DFT results

In experiments on unstrained Cu2ZnGeSe4 (tetragonal), the band gap is 1.63 eV.
Q: What does PBEsol give for stannite-type Cu2ZnGeSe4 (-1% biaxial strain in the (001) plane)?
A: The calculated electronic band gap is 0.00 eV.

Q: What does PBEsol give for KLiAgVTe4 in I-4?
A: The calculated electronic band gap is 0.00 eV.

Task: estimate the HSE06 result for Ga4PSb3 in P3m1.
Answer: calculated electronic band gap 0.00 eV

Q: What does vdW-DF3-opt1 give for NiCuAl intermetallic in Cmcm (-1.2% biaxial strain in the (010) plane)?
A: The calculated electronic band gap is 0.00 eV.

Task: estimate the HSE06+D3 result for ZrSnSSe3 in P3m1 (at 1.5 GPa).
Answer: calculated electronic band gap 1.12 eV

Q: What does r²SCAN give for TiRhNi2 intermetallic in P4/mmm?
A: The calculated electronic band gap is 0.00 eV.

Q: What does r²SCAN0+SOC give for SrAu2SiS3Se in P1?
A: The calculated electronic band gap is 2.53 eV.

Q: What does HSE12 give for Hf2MnRu intermetallic in Fm-3m (on the lattice of Ta2MnRu)?
A: The calculated electronic band gap is 0.00 eV.

Q: What does HISS+SOC give for TiSnSeTe3 in P3m1?
A: The calculated electronic band gap is 0.00 eV.

Task: estimate the HSE06 result for MoSi2-type Ti2Pd (-1.5% biaxial strain in the (110) plane).
Answer: calculated electronic band gap 0.00 eV

Task: estimate the HSE06 result for LiMgCuSn intermetallic in F-43m (on the lattice of LiMgPtSn).
Answer: calculated electronic band gap 0.00 eV

Measurements on unstrained Ba2Bi3 (Immm) find a band gap of 0 eV (a metal, no gap).
Q: What does LDA give for Ba2Bi3 intermetallic in Immm (-2% biaxial strain in the (001) plane)?
A: The calculated electronic band gap is 0.00 eV.

Q: What does GW (G₀W₀@r²SCAN) give for In4GaP3As2 in Imm2?
A: The calculated electronic band gap is 0.97 eV.

Q: What does HSE06 give for InGaAl2P2Sb2 in P2 (-1.2% biaxial strain in the (001) plane)?
A: The calculated electronic band gap is 0.99 eV.

Task: estimate the vdW-DF2 result for Al5PAs2Sb2 in Imm2.
Answer: calculated electronic band gap 1.22 eV

Q: What does HSE06 give for Ca4Po3S in Pm-3m?
A: The calculated electronic band gap is 2.34 eV.

Q: What does HSE06 give for CaNbOsGa intermetallic in F-43m?
A: The calculated electronic band gap is 1.37 eV.

Q: What does r²SCAN give for Pb3SnSTe3 in R3m?
A: The calculated electronic band gap is 0.70 eV.

Q: What does HSE06 give for Na2In4ICl5 in C2/m?
A: The calculated electronic band gap is 2.25 eV.

Task: estimate the r²SCAN0 result for the tin zinc selenide SnZnSe2 in R3m (at 4 GPa).
Answer: calculated electronic band gap 1.28 eV

Q: What does HSE06 give for the magnesium cadmium mercury sulfide MgCdHg3S5 in R3m (-3% biaxial strain in the (10-10) plane)?
A: The calculated electronic band gap is 1.05 eV.

Experimentally, unstrained HfSi2 (Cmcm) has a band gap of 0 eV (metallic, no gap).
Q: What does M06-SX give for C49 HfSi2 in Cmcm (+1.5% biaxial strain in the (010) plane)?
A: The calculated electronic band gap is 0.00 eV.

Q: What does GW (G₀W₀@HSE06) give for SrAs2Se4 in P1?
A: The calculated electronic band gap is 2.06 eV.

Q: What does LDA give for C2HgN2 in I-42d?
A: The calculated electronic band gap is 4.34 eV.

Q: What does r²SCAN give for the magnesium carbide Mg2C3 in C2/m (+3.6% uniaxial strain along [001], other dimensions held)?
A: The calculated electronic band gap is 1.58 eV.

As measured, PbSnO3 (Fd-3m) has a band gap of 2.8 eV (powder, UV-vis diffuse reflectance).
Task: estimate the r²SCAN result for the lead tin oxide PbSnO3 in R-3.
Answer: calculated electronic band gap 3.67 eV

Task: estimate the HSE06 result for the strontium silver lead sulfide SrAg2PbS4 in I222 (on the lattice of SrAg2GeS4).
Answer: calculated electronic band gap 0.00 eV

Task: estimate the PBE0 result for AlBP2 in R3m (at 6 GPa).
Answer: calculated electronic band gap 1.77 eV

In experiments on GeS2 (phase not stated), the band gap is 3.4 eV.
Q: What does HSE06+D3(BJ) give for GeS2 in P63mc?
A: The calculated electronic band gap is 1.26 eV.

Q: What does HSE06 give for ScIrGa intermetallic in P-6m2?
A: The calculated electronic band gap is 0.00 eV.

Task: estimate the LDA (VWN) result for Cd2Ag3 intermetallic in Immm (-3% uniaxial strain along [001]).
Answer: calculated electronic band gap 0.00 eV

Task: estimate the MS1 result for the magnesium beryllium zinc sulfide MgBeZn2S4 in P3m1.
Answer: calculated electronic band gap 3.39 eV